Computed values

* Ni4CaP3 [Pnma]: DFT-r2SCAN bulk modulus 117 GPa
* half-Heusler PdMgSb: DFT-r2SCAN bulk modulus 91 GPa
* Cu3GdSr2O7 [Pmmm]: DFT-r2SCAN bulk modulus 140 GPa
* AlLiO2 [I-42d]: DFT-r2SCAN bulk modulus 103 GPa
* Al2NiDy [Cmcm]: DFT-r2SCAN bulk modulus 99 GPa
* Rh7Mg4As6 [Im-3m]: DFT-r2SCAN bulk modulus 149 GPa
* TaUC2 [R-3m]: DFT-r2SCAN bulk modulus 224 GPa
* Li3TmNi8 [R3m]: DFT-r2SCAN bulk modulus 126 GPa
* Li3Ho5S8 [R-3m]: DFT-r2SCAN bulk modulus 70 GPa
* Bi2SnIn2 [C2/m]: r2SCAN+rVV10 bulk modulus 46 GPa
* P2-CoNaO2 [P63/mmc]: DFT-r2SCAN bulk modulus 159 GPa
* Rh3V13 [Amm2]: DFT-r2SCAN bulk modulus 220 GPa
* MnNbSi [P-62m]: DFT-r2SCAN bulk modulus 158 GPa
* Ga2BaTe4 [P4/nbm]: r2SCAN+rVV10 bulk modulus 26 GPa
* Ba2PI [R-3m]: DFT-r2SCAN bulk modulus 28 GPa
* BaCuSF [P4/nmm]: DFT-r2SCAN bulk modulus 67 GPa
* tetragonal ZrOS [P4/nmm]: DFT-r2SCAN bulk modulus 179 GPa
* BiAl8As7 [F-43m]: r2SCAN+rVV10 bulk modulus 72 GPa
* Rb3SbSe3 [P213]: DFT-r2SCAN bulk modulus 13 GPa
* Cu2Bi5O12 [C2/m]: DFT-r2SCAN bulk modulus 134 GPa
* half-Heusler ZrCoSb [F-43m]: DFT-r2SCAN bulk modulus 146 GPa [lab value: bulk modulus 135 GPa]
* Sn4MnTi [P6222]: DFT-r2SCAN bulk modulus 67 GPa
* Mn2TiO6 [P-31m]: DFT-r2SCAN bulk modulus 247 GPa
* Ni2La3Ge2 [Pbcm]: DFT-PBEsol bulk modulus 82 GPa